Compound; Symmetry; experimental value; Method; Remark; Result
Sc2AuAl3; Pmm2; -; r2SCAN meta-GGA; -; "average Sc Bader charge 1.46 e; average Au Bader charge -2.49 e; average Al Bader charge -0.15 e"
SrRh2Zn3; P6/mmm; -; r2SCAN meta-GGA; -; "unscreened free-carrier plasma energy ħω_p 3.01 eV; minimum unscreened plasma energy over polarizations 2.60 eV; position of the lowest plasmon resonance 6.08 eV; −ε′/ε″ (633 nm) 0.16; solar-weighted absorptance of an optically thick sample 45 %; T_vis of a 10 nm film 35 %"
Sr2Pt6SiP; R-3m; -; r2SCAN meta-GGA; -; "color coordinate L* 75; CIE 1976 a* coordinate 0.00; CIELAB b* (+ yellow, − blue) 1; C* (CIELAB color) 1"
La6PSe2S3; C2/m; -; r2SCAN+rVV10; -; "first-neighbor distance r(La–S) 2.91 Å; first-neighbor distance r(La–P) 2.95 Å; first-neighbor distance r(La–Se) 3.04 Å"
TiFeRhGe; F-43m; -; r2SCAN meta-GGA; -; volume per atom 13.4 Å3/atom
Na2CaPbCl8; P2/m; -; r2SCAN+rVV10; -; effective mass of electrons 1.30 m0
BaY(BO3)2; C2/c; -; r2SCAN meta-GGA; -; "first-neighbor distance r(B–O) 1.36 Å; first-neighbor distance r(Y–O) 2.27 Å; first-neighbor distance r(Ba–O) 2.68 Å"
Ca3Pt2Zn2As4; P-3m1; -; r2SCAN meta-GGA; -; "interband part of Im ε(ω) at a photon energy of 0.5 eV 3.0; interband part of Im ε(ω) at a photon energy of 0.75 eV 2.6; interband part of Im ε(ω) at a photon energy of 1 eV 2.6; interband part of Im ε(ω) at a photon energy of 1.25 eV 7.8; interband part of Im ε(ω) at a photon energy of 1.5 eV 11; interband part of Im ε(ω) at a photon energy of 2 eV 6.4"
SrAl2Si2; P-3m1; bulk modulus = 64 GPa (alpha, trigonal CaAl2Si2-type, powder, 300 K, high-pressure synchrotron XRPD); r2SCAN meta-GGA; -; compression modulus 64 GPa
Ag2TeSe3; Cc; -; r2SCAN+rVV10; -; "first-neighbor distance r(Te–Se) 2.66 Å; first-neighbor distance r(Ag–Se) 2.70 Å"
BaAu3Bi; C2/m; -; r2SCAN+rVV10; -; Fermi-level density of states 0.30 per eV per atom
CsDyGeI6; P312; -; r2SCAN+rVV10 shifted to the HSE06 gap; 4f levels left out; "E_onset (direct absorption, α = 1/μm) 3.82 eV; theoretical offset of the absorption onset above the band gap 0.01 eV; E_onset (direct absorption, α = 10/μm) 3.83 eV; direct optical absorption coefficient α at λ = 589 nm 0.00 per μm; ideal solar conversion efficiency of a 0.5 micron thick PV cell without phonon-assisted absorption 0.2 %"
AgNiF3; R-3; -; r2SCAN+U; -; "electron effective mass in the ab plane 0.55 m0; c-axis electron effective mass 0.49 m0"
NaTl2RuCl6; Fm-3m; -; HSE06 hybrid DFT; -; theoretical direct gap E_g^dir 2.05 eV
Sc3Rh2Cu; P4/mmm; -; r2SCAN meta-GGA; -; "color coordinate L* 73; CIE 1976 a* coordinate 6; CIELAB b* (+ yellow, − blue) 17; C* (CIELAB color) 18"
Ho4Ni13C4; Cmmm; -; r2SCAN meta-GGA; -; Fermi-level density of states 0.47 per eV per atom